Within r2SCAN, As8IrPd3 (R-3) is found to have a density of states within about 0.4 eV of the Fermi level of 0.322 states/eV per atom.
Within PBEsol, a (10-11) film of MgPSn (~8 Å thick, indexed on the ordered crystal's axes) is found to have a work function of 4.18 eV.
A Cl dopant on a Se site (ClSe) (site 4 of 6) in a sheet of PdSe6WZr (substituted fraction x = 1/18) was studied in r²SCAN+SOC (remark: doubtful: it includes the strain energy of another functional's geometry), where its substitution energy equals -0.03 eV.
Within HSE06, the CrHf2In (110) surface (P4/mmm) (d_slab = 4.6 Å) (remark: doubtful) is found to have a density of states within about 0.2 eV of the Fermi level of 0.621 states/eV per atom.
As substituting for P in Ag2CuPS4 (I-4) (1 in 4) was studied in PBEsol, where its substitution energy equals 0.84 eV.
Within r²SCAN+SOC, the Rh3Ta (0001) surface (R-3m) (d_slab = 17.7 Å) is found to have a surface energy of 2.51 J/m2.
Sc3Zn2Ga (P4/mmm) was studied in SevenNet-l3i5 (machine-learned potential) (remark: without LO-TO splitting), where its highest zone-center phonon equals 181 cm-1.
Within SevenNet-0 (machine-learned potential), Ge4PbSi10Sn (Amm2) is found to have a volume of 23.0 Å³/atom.
A (100) film of Bi3Pd2Sr2 (~11 Å thick, indexed on the ordered crystal's axes) was studied in TM, where its density of states within about 0.2 eV of the Fermi level equals 0.314 states/eV per atom.
Within HSE06, Ti2InS (R-3m) is found to have a formation energy of -0.81 eV/atom.
Within optB88-vdW, the (110) surface of Nb5WMn4 (P4/mmm) (8.7 Å film) is found to have a magnetic moment of 0.38 μB/atom.
Within rev-vdW-DF2, LiC12 (P6/mmm) is found to have a density of states within about 0.4 eV of the Fermi level of 0.127 states/eV per atom.
Within r²SCAN+SOC, the HfIn2 (001) surface (I4_1/amd) (d_slab = 20.1 Å) (remark: doubtful: it includes the strain energy of another functional's geometry) is found to have a surface energy of 1.20 J/m2.
Within MACE-MPA-0 (machine-learned potential), MnNSiY (P4/nmm) is found to have a shear modulus (Hill average) of 67.63 GPa, a Young's modulus (Hill average) of 174.1 GPa, an elastic constant C11 of 170.6 GPa, an elastic constant C12 of 106.2 GPa, an elastic constant C13 of 106.8 GPa and an elastic constant C33 of 276.8 GPa.
Within HSEsol, the MgO4Zn3 (001) surface (C2/m) (d_slab = 11.1 Å) is found to have a theoretical smallest direct gap of 3.208 eV. As measured, Mg0.25Zn0.75O (alloy, wurtzite, P63mc) has a band gap of 3.8 eV (film, 300 K, optical absorption).
Ag2CdS3SiTe (Cm) was studied in optB88-vdW, where its theoretical smallest direct gap equals 0.851 eV.
IrRu (P-3m1) was studied in r2SCAN, where its volume equals 13.9 Å³/atom.
The (110) surface of La4SbSe2S (Imma) (12.2 Å film) was studied in HSE06, where its work function equals 2.55 eV.
the rhombohedral Ni3Se2 (0001) surface (R32) (d_slab = 19.0 Å) was studied in PBEsol+DMFT, where its theoretical band gap equals 0.00 eV.
Within r2SCAN, Ba8Au2P (C2/m) is found to have a lattice constant a of 14.10 Å, a lattice constant b of 10.21 Å, a lattice constant c of 8.053 Å, a density of 4.590 g/cm³, a mean distance to the nearest neighbour of 3.192 Å and a β of the conventional cell of 108.1 °.
Within rVV10, the neutral Se vacancy (VSe) (site 2 of 6) in HfSe6TaTi (P3m1) (cell size N_atoms = 36) is found to have a density of states within about 0.4 eV of the Fermi level of 0.497 states/eV per atom.
The (100) surface of FePt4Ni3 (I4/mmm) (3.8 Å film) was studied in HSEsol, where its magnetic moment equals 1.05 μB/atom.
Within r2SCAN, a neutral Y vacancy in Y4Bi3 (I-43d) (28-atom cell) is found to have a density of states within about 0.4 eV of the Fermi level of 0.848 states/eV per atom.
Within PBEsol, Pd12S2SeTe (Imm2) is found to have a density of states within about 0.4 eV of the Fermi level of 0.608 states/eV per atom.
A Sn dopant on a Sb site (SnSb) (site 1 of 5) in Ga4In2PSb5 (P3m1) (substituted fraction x = 1/20) was studied in PBEsol (remark: doubtful: the moment doesn't fit the electron count, so bands are partly filled on this k-mesh), where its net spin moment of the cell equals 0.720 μB and its largest spin moment on one atom equals 0.082 μB.
Within r2SCAN, an As dopant on a Si site (AsSi) (4-fold site) in La2Rh4Si3Ti (C222) (substituted fraction x = 1/9) is found to have a density of states within about 0.4 eV of the Fermi level of 0.624 states/eV per atom.
Within PBEsol, the (101) surface of Sc5MnCu4 (P4/mmm) (12.5 Å film) is found to have a surface energy of 1.76 J/m2.
Within r²SCAN-L, Al6Cr5 (Immm) (remark: not the ground state) is found to have a theoretical band gap of 0.00 eV.
thortveitite-type In2O7Si2 was studied in HSE06, where its theoretical widest gap near the Fermi level equals 4.743 eV and its theoretical gap between filled and empty levels equals 4.743 eV.
Zn substituting for Si in Hf2Si (I4/mcm) (1 in 8) was studied in PET-OMat-S (machine-learned potential), where its substitution energy equals 1.87 eV.
Hf2Se2Te4Ti (C2/m) was studied in vdW-DF3-opt2, where its volume equals 27.3 Å³/atom.
Within r2SCAN, La2Cu4GeSbP2 (I212121) is found to have a mean distance from P to its 4 nearest neighbours of 2.414 Å.